C6H12CaCoO12 (C2/c): theory against experiment

Volume
- lab: 9.33 Å³/atom (298 K, diffraction)
- calculated, r2SCAN+U+rVV10: 8.9 Å³/atom